Calculated properties

formula, symmetry, functional, mean atomic volume [Å3/atom], expt.
FeCo₂Ni, Fm-3m, DFT-r2SCAN, 11.1, -
Ra₂Ba₆Pt₃P₃, R3, DFT-r2SCAN, 33.5, -
CaSm₂CF₄, R-3m, DFT-r2SCAN, 15.0, -
CsCdPO4, P31c, r2SCAN+rVV10, 17.8, "CsCdPO4 (P21): volume 17.27 Å³/atom (100 K, diffraction)"
CsInZr₂O₆, P-1, r2SCAN+rVV10, 17.0, -
trirutile lithium hexafluorogermanate, -, DFT-r2SCAN, 10.1, Li2GeF6 (P321): volume 10.48 Å³/atom (diffraction)
CdInIO₆, P321, HSE06+D3, 12.4, -
Mg₃Co₂O₆, C2/m, DFT-r2SCAN, 9.1, -
Zr2Pb2B, P-3m1, DFT-r2SCAN, 22.4, -
Hf₂N₂Po, P2₁/m, r2SCAN+rVV10, 18.5, -
Sr₂Ca₉O₁₁, C2/m, DFT-r2SCAN, 14.4, -
BaPt, P6₃/mmc, DFT-PBE, 31.0, "volume 30.01 Å³/atom (293 K, diffraction)"
Cs₃PdH₅, P4/mbm, DFT-r2SCAN, 23.3, -
KVF6, R-3m, DFT-r2SCAN, 14.2, -
UO3, Pm-3m, r2SCAN+rVV10, 17.6, volume 17.82 Å³/atom (diffraction)
RbBaPt₄, F-43m, DFT-r2SCAN, 20.8, -